Simulation summary

[r2SCAN shifted to the HSE06 gap] scotlandite (PbSO3): b-axis refractive index at 589 nm = 2.08, index of refraction at 25° to the a-axis for a wavelength of 589 nm = 2.09, index of refraction at 589 nm for light polarized 41° from the c-axis = 2.11; vs experiment: refractive index = 2.052 (at 589 nm, immersion liquids)
[r2SCAN] Ba1 Cu2 S3 (space group Immm): V_zz(Ba) = 11.9 ×10²¹ V/m², Ba-site field-gradient asymmetry parameter = 0.45, Ba quadrupolar coupling magnitude = 67.7 MHz, highest-frequency Ba NQR line = 35.0 MHz, V_zz(Cu) = 6.34 ×10²¹ V/m², Cu-site field-gradient asymmetry parameter = 0.29